Calculated properties

When magnesium gold oxide (MgAu2O4) (space group No. 88) is calculated with HSE, the theoretical energy gap is 2.96 eV.
When r-BN (space group R3m) is calculated with MN12-SX, the theoretical energy gap is 5.40 eV. Experiment gives it an optical gap of 5.95 eV (3-layer polytype, 8 K, micro-photoluminescence).
When spinel Ni2GeO4 (at a pressure of 12 GPa) is calculated with HSE (remark: without LO-TO splitting), the highest-frequency Γ mode without LO–TO splitting is 824 1/cm.
We ran GGA-PBEsol on InGa6As5Sb2 (space group No. 44) ((001) plane strained biaxially by -1%) and found that its strain energy per atom is 1.540 meV/atom and its ⟨σ_∥⟩ (tension positive) is -0.992 GPa.